Compound; Space group; Case; Functional; Remark; Result; experimental value
zinc blende silicon carbide; -; at 10 GPa; PBE; -; "lattice constant a 4.316 Å; density 3.312 g/cm³; mean distance to the nearest neighbour 1.869 Å; shortest distance from C to its first shell of neighbours 1.869 Å; longest distance from C to its first shell of neighbours 1.869 Å; change in volume -4.242 %"; "SiC (β, F-43m) at ambient pressure: a = 4.358 Å; SiC (β, face-centered cubic, F-43m) at ambient pressure: density 3.22 g/cm³ (X-ray density)"
Ru3Ni intermetallic; #187; +3% biaxial strain in the (0001) plane; PBE; -; strain normal to the (0001) plane -1.791 %; -
LaSO; #64; +1.5% uniaxial strain along [100]; PBEsol; -; "lattice constant a 13.36 Å; lattice constant b 5.847 Å; lattice constant c 5.843 Å; density 5.443 g/cm³; mean distance to the nearest neighbour 2.286 Å; shortest distance from La to its first shell of neighbours 2.373 Å"; LaSO (Cmce): a = 13.215, b = 5.943, c = 5.938 Å (diffraction, on the paper's own axes)
potassium gadolinium iridium sulfide KGdIr2S6; #123; at 4 GPa; PBEsol+U; -; calculated band gap 0.00 eV; -
Sc2GeSiO7; #8; on the lattice of In2GeSiO7; PBE; -; mean electron mass 2.42 electron masses; -
sodium zirconium molybdenum oxide Na2ZrMoO6; #146; -; PBEsol; doubtful; hole mass (harmonic mean over directions) 3.880 m_e; -
tin molybdenum telluride SnMoTe4; #187; -; rVV10; -; calculated band gap 0.00 eV; -
Pt4GeHf; #187; -; r2SCAN; -; energy of formation -0.60 eV per atom; -
Ge3Sb4; #176; -; PBE; -; lowest optical phonon at the zone centre (negative if imaginary) -49.31 cm⁻¹; -
cubic perovskite BiAlO3; -; at 8 GPa; HSE06@PBE; -; calculated band gap 3.06 eV; -
MnFePtNi intermetallic; #47; +1.6% biaxial strain in the (010) plane; PBEsol; -; net moment 1.78 μB per atom; -
potassium tantalum vanadium oxide K2TaVO6; #38; -2.25% biaxial strain in the (001) plane; PBE+U; doubtful; hole mass (harmonic mean over directions) 1.458 m_e; -
In2TeSe; P4/mmm; -; MACE-MPA-0 (machine-learned potential); -; lowest optical phonon at the zone centre (negative if imaginary) -51.00 cm⁻¹; -
SnBiSbTe4; -; ultrathin sheet; WC; -; ionization potential 5.02 eV; -
Te3MoO12; #148; +0.5% biaxial strain in the (0001) plane; PBE; -; "energy relative to the unstrained cell 0.266 meV/atom; mean in-plane stress, positive in tension 0.978 GPa"; -
potassium lead titanium oxide K2PbTiO4; #119; -; PBE; -; "density 5.158 g/cm³; mean distance to the nearest neighbour 2.257 Å; lattice constant a 4.895 Å; lattice constant c 10.68 Å; mean distance from the K site to its 4 nearest neighbours 2.514 Å"; -
rock salt titanium mononitride; -; -; PBEsol; -; "density 5.522 g/cm³; mean distance to the nearest neighbour 2.103 Å; lattice constant a 4.206 Å; mean distance from the Ti site to its 6 nearest neighbours 2.103 Å"; density 5.43 g/cm³ (theoretical density), a = 4.24 Å
strontium titanium oxide; #99; -; LDA; -; "density 5.291 g/cm³; mean distance to the nearest neighbour 2.085 Å; lattice constant a 3.862 Å; lattice constant c 3.862 Å; mean distance from the Sr site to its 8 nearest neighbours 2.727 Å"; SrTiO3 (Pm-3m): density 5.13 g/cm³ (specific gravity)
cadmium mercury telluride Cd5HgTe6; #156; -; MACE-MPA-0 (machine-learned potential); -; lowest optical phonon at the zone centre (negative if imaginary) 16.39 cm⁻¹; -
iridium platinum nickel silicide IrPt2NiSi4; #6; -; r2SCAN; -; energy of formation -0.68 eV per atom; -
rock salt zinc(II) selenide; -; -; revPBE; -; "density of states within about 0.2 eV of the Fermi level 0.275 states/eV per atom; mean Fermi velocity 4.496 10⁵ m/s; shear modulus (Hill average) 33.47 GPa; Young's modulus (Hill average) 85.89 GPa; elastic constant C11 107.1 GPa; elastic constant C12 45.39 GPa"; "ZnSe (F-43m): shear modulus 29.1 GPa; ZnSe (zincblende, F-43m): Young's modulus 67 GPa"
copper zinc tin sulfide; #121; -; PBE; -; energy of formation -0.46 eV per atom; Cu2ZnSnS4 (I-4): formation enthalpy -467.6 kJ/mol
PbZnSSe; #156; +1.5% uniaxial strain along [1-100], other dimensions held; PBE+D3(BJ); -; "mean distance to the nearest neighbour 2.559 Å; shortest distance from Se to its first shell of neighbours 2.767 Å; longest distance from Se to its first shell of neighbours 2.815 Å"; -
wurtzite CdSe; P63mc; -; PBEsol; -; calculated smallest direct gap 0.526 eV; band gap 1.8 eV (hexagonal)
TeSe; #123; -; PET-MAD-S 1.6 (machine-learned potential); -; volume 27.4 Å³ per atom; -
V2CO; #187; -; PBE; -; volume 9.1 Å³ per atom; -
FePb2TaO6; Fm-3m; -; PBEsol; -; volume 12.7 Å³ per atom; -
InGa3Se3S; #156; at 4 GPa; r2SCAN+rVV10; -; volume 22.6 Å³ per atom; -
lithium sodium arsenide Li2NaAs; #225; -; SevenNet-0 (machine-learned potential); -; lowest optical phonon at the zone centre (negative if imaginary) 122.0 cm⁻¹; -
ordered Si2.75Ge0.25N4; #1; -; GFN1-xTB (tight binding); doubtful; mean electron mass 1.40 electron masses; -
MgZnSiO4; #74; -1.6% biaxial strain in the (001) plane; rigid-ion Morse (force field); -; "energy relative to the unstrained cell 3.042 meV/atom; mean in-plane stress, positive in tension -3.151 GPa"; -
Mg4As2O9; P-3; P-3 order with 67% unlike pairs; MACE-MPA-0 (machine-learned potential); -; lowest optical phonon at the zone centre (negative if imaginary) 61.84 cm⁻¹; -